DFT results

Formula  Space group  Case  Functional  Remark  Result  experiment
FeCo3  #25  -2% (010) biaxial strain  SevenNet-l3i5 (machine-learned potential)  -  volume 10.6 Å³ per atom  -
tetragonal perovskite SrHfO3  -  -  PBE0@PBE  -  calculated smallest direct gap 6.609 eV  SrHfO3 (Pnma): band gap = 6.1 eV (film, spectroscopic ellipsometry)
HfMoCN  P3m1  -  WC  -  density of states within about 0.2 eV of the Fermi level 0.369 states/eV per atom; mean Fermi velocity 3.825 10⁵ m/s  -
beta-Cr2N  -  +0.75% (0001) biaxial strain  PET-OMAD-S (machine-learned potential)  -  volume 9.3 Å³ per atom  unstrained Cr2N (P-31m): volume = 9.97 Å³/atom (diffraction)
GeSi2O6  #21  -1.5% (001) biaxial strain  SevenNet-0 (machine-learned potential)  -  volume 14.7 Å³ per atom  -
HfSSe  #156  -  PBE+D3(BJ)  -  static dielectric constant 36.3  HfSSe (CdI2 type, P-3m1): static permittivity = 37 (in the basal plane, 298 K, from oscillator fit to reflectance, infrared reflectance)
monoclinic HfO2  P21/c  -2.25% biaxial strain in the (001) plane, other dimensions held  r²SCAN  doubtful  hole mass (harmonic mean over directions) 3.606 m_e; energy relative to the unstrained cell 22.93 meV/atom  -
NaNdZr2O6  #225  external pressure of 20 GPa  GGA-PBE  -  magnetic moment 0.30 μB per atom  -
GeSb2Se2Te2  #44  external pressure of 2 GPa  GGA-PBEsol  -  volume 27.4 Å³ per atom  -
Ti2SiTe6  #12  +1% (001) biaxial strain  r2SCAN+rVV10  -  density of states within about 0.2 eV of the Fermi level 0.396 states/eV per atom  -
CuAu-ordered In0.5Ga0.5P  #115  uniaxial ε_[110] = +1.5%, ε⊥ = 0  PET-OMat-S (machine-learned potential)  -  lowest optical phonon at the zone centre (negative if imaginary) 76.94 cm⁻¹  -
MgMn2Se3  #63  +3% (001) biaxial strain  GGA-PBE  -  volume 20.7 Å³ per atom  -
CrVN2  #107  -  GGA-PBEsol  -  density of states within about 0.2 eV of the Fermi level 0.481 states/eV per atom; mean Fermi velocity 3.815 10⁵ m/s  -
ordered Ba0.5Sr0.5TiO3  #99  +1.5% (001) biaxial strain  GGA-PBEsol  -  strain normal to the (001) plane -1.431 %  -
InGaO3  #161  -  PBE0  -  calculated smallest direct gap 4.186 eV  InGaO3 (β-Ga2O3 type, C2/m): band gap = 3.3 eV (approximate)
ordered PbZr0.5Ti0.5O3  #99  -  GGA-PBEsol  -  lowest optical phonon at the zone centre (negative if imaginary) 40.03 cm⁻¹; mean electronic relative permittivity 6.536; long-wavelength refractive index (mean over directions) 2.557; birefringence (extraordinary less ordinary index) -0.083  PbZr0.5Ti0.5O3 (alloy, P4mm): refractive index = 2.54 (film, ellipsometry at 633 nm); PbZr0.5Ti0.5O3 (perovskite, P4mm): electronic permittivity = 5.64 (film, spectroscopic ellipsometry)
NbWSi4  #38  +0.75% (010) biaxial strain  GGA-PBE  -  density of states within about 0.2 eV of the Fermi level 0.610 states/eV per atom; energy relative to the unstrained cell 1.344 meV/atom; mean in-plane stress, positive in tension 2.048 GPa  -
ordered Sn0.25Ge0.75Se0.75Te0.25  #6  shear strain of +1.8% between the [100] and [010] directions  rev-vdW-DF2  -  calculated band gap 0.29 eV  -
ordered Si2.5Ge0.5N4  #9  +2% (001) biaxial strain  CHGNet 0.3.0 (machine-learned potential)  -  energy relative to the unstrained cell 8.550 meV/atom; mean in-plane stress, positive in tension 6.159 GPa  -
Hf2TiSnS8  #8  +1.5% (100) biaxial strain  PBE+D3(BJ)  -  lattice constant a 13.06 Å; lattice constant b 3.615 Å; lattice constant c 12.61 Å; density 5.005 g/cm³; mean distance to the nearest neighbour 2.500 Å; shortest distance from Ti to its first shell of neighbours 2.389 Å  -
Se  #152  uniaxial [11-20] strain of +2%  GGA-PBE  -  electron effective mass 0.11 electron masses  -
CrGaF5  #71  +1.5% (010) biaxial strain  GGA-PBEsol  -  volume 13.1 Å³ per atom  -
B2NP  R3m  -1.5% biaxial strain in the (0001) plane  GGA-PBE  -  energy relative to the unstrained cell 6.719 meV/atom; mean in-plane stress, positive in tension -8.104 GPa  -
Li2PdI6  #139  -  HSE03  -  calculated smallest direct gap 0.912 eV  -